Calculated properties

HSE06@PBE gives the (010) surface of GeSiN2O (Cc) (11.4 Å film) a calculated direct gap Eg,dir of 3.746 eV.

As measured, bulk Y2O3 (Ia-3) has a band gap of 5.6 eV (approximate value). DFT-r2SCAN predicts that a (010) slab of orthorhombic Y2O3 (Pccn) (6.1 Å thick film) has a calculated direct gap Eg,dir of 3.207 eV.

HSE06@PBE predicts that a (100) slab of tetragonal GaAl2P3 (I-4m2) (7.7 Å thick film) has a calculated direct gap Eg,dir of 2.538 eV.

When bulk HfO2 (monoclinic, P21/c) is measured, the smallest direct gap is 5.61 eV (powder, 300 K, diffuse reflectance). HSE06@PBE gives a (010) slab of orthorhombic HfO2 (P2_12_12) (10.3 Å thick film) a calculated direct gap Eg,dir of 3.929 eV.

In the lab, bulk AgGaS2 (I-42d) shows a band gap of 2.56 eV. PBE0@PBE predicts that a (110) slab of chalcopyrite AgGaS2 (6.0 Å thick film) has a calculated direct gap Eg,dir of 3.760 eV.

LAK predicts that YCl3 (C2/m) has a calculated direct gap Eg,dir of 5.289 eV.

WC gives trigonal Mg3STe2 (P-3m1) a calculated direct gap Eg,dir of 1.147 eV.

Experimentally, MoO3 (orthorhombic alpha-MoO3, Pnma) has a smallest direct gap of 3.2 eV (nanostructure, diffuse reflectance spectroscopy). vdW-DF-cx predicts that a sheet of MoO3-II (P21/m) (2 layers) has a calculated direct gap Eg,dir of 2.474 eV.

Experiment gives bulk SiO2 (P42/mnm) an optical gap of 8.75 eV (single crystal, 290 K, optical absorption threshold). HSE06@PBE gives a (0001) slab of low quartz (SiO2) (5.4 Å thick film) a calculated direct gap Eg,dir of 5.442 eV.

DFT-PBEsol predicts that a (110) slab of tetragonal PbSnTe2 (P4/mmm) (12.7 Å thick film) has a calculated direct gap Eg,dir of 0.515 eV.

DFT-r2SCAN predicts that a (010) slab of monoclinic In3PAsSb (Cm) (6.5 Å thick film) has a calculated direct gap Eg,dir of 1.084 eV.

rev-vdW-DF2 gives monoclinic InGa5Te6 (Cm) a calculated direct gap Eg,dir of 0.592 eV.

DFT-r2SCAN gives a sheet of PbSnO2 (P21/m) (2 layers) a calculated direct gap Eg,dir of 2.369 eV.

Experimentally, bulk GeBiSbTe4 (trigonal, R-3m) has a band gap of 0.2 eV. optB86b-vdW predicts that a 2D sheet of monoclinic GeBiSbTe4 (C2/m) (1L nanosheet) has a calculated direct gap Eg,dir of 0.959 eV.

PBE0@PBE gives a (11-20) slab of rhombohedral TlBiSeTe (R3m) (4.4 Å thick film) a calculated direct gap Eg,dir of 2.529 eV.

Experiment gives bulk ZrSe2 (P-3m1) a smallest direct gap of 1.61 eV. DFT-HSE06 predicts that the (100) surface of ZrSe2 (P21/c) (6.4 Å film) has a calculated direct gap Eg,dir of 0.594 eV.

Experiment gives BN (hexagonal (h-BN), P63/mmc) a smallest direct gap of 6.4 eV (film, 300 K, photocurrent spectroscopy). rev-vdW-DF2 predicts that a 2D sheet of rhombohedral BN (2 ML) has a calculated direct gap Eg,dir of 4.548 eV.

HSEsol predicts that a (11-20) slab of trigonal InAlAsSb (P3m1) (8.6 Å thick film) has a calculated direct gap Eg,dir of 1.788 eV.

HSE06@PBE gives a 2D sheet of monoclinic YBi2SbS6 (Cm) (1L nanosheet) a calculated direct gap Eg,dir of 2.200 eV.

In the lab, bulk Te (P3121) shows a band gap of 0.33 eV (298 K). DFT (LDA) gives a (0001) slab of Te-I (5.9 Å thick film) a calculated direct gap Eg,dir of 1.010 eV.

HSE06@PBE gives a 2D sheet of orthorhombic GaTeCl (Pnnm) (2 ML) a calculated direct gap Eg,dir of 3.056 eV.

HSE06@PBE predicts that a (100) slab of tetragonal In2AlAs3 (I-4m2) (8.4 Å thick film) has a calculated direct gap Eg,dir of 1.653 eV.

GLLB-SC gives a (110) slab of tetragonal SnSiGe2 (I-42d) (6.2 Å film with H-terminated surfaces) a calculated direct gap Eg,dir of 2.134 eV.

When GaP (P63mc) is measured, the band gap is 2.19 eV (nanostructure, film, 10 K, photoluminescence excitation). HSE06@PBE predicts that wurtzite GaP (P6_3mc) has a calculated direct gap Eg,dir of 2.034 eV.

When bulk GeSe2 (P21/c) is measured, the band gap is 2.5 eV (crystalline). DFT-PBE gives the (010) surface of GeSe2 (Fdd2) (22.1 Å film) a calculated direct gap Eg,dir of 1.071 eV.

DFT-PBEsol gives the (001) surface of Na3HF2 (C2/m) (12.7 Å film) a calculated direct gap Eg,dir of 3.894 eV.

DFT-HSE06 predicts that InTaS2Se2 (Pm) has a calculated direct gap Eg,dir of 0.763 eV.

As measured, bulk LaScO3 (Pnma) has a band gap of 6.0 eV (onset of optical conductivity). B3LYP predicts that a (100) slab of orthorhombic LaScO3 (5.8 Å thick film) has a calculated direct gap Eg,dir of 5.009 eV.

DFT-PBE predicts that a (110) slab of zinc-blende SnGe (4.3 Å film with H-terminated surfaces) has a calculated direct gap Eg,dir of 1.650 eV.

Measurements on MgZnO2 (alloy, P63mc) find a band gap of 4.5 eV (film). DFT-HSE06 predicts that trigonal MgZnO2 (P3m1) has a calculated direct gap Eg,dir of 3.505 eV.

In experiments on bulk GaN (zincblende, F-43m), the band gap is 3.3 eV (0 K). HSE06@PBE gives the (110) surface of zinc-blende GaN (F-43m) (6.4 Å film) a calculated direct gap Eg,dir of 2.738 eV.

DFT-PBEsol predicts that a (010) slab of monoclinic Al3PAs2 (Cc) (6.0 Å thick film) has a calculated direct gap Eg,dir of 0.181 eV.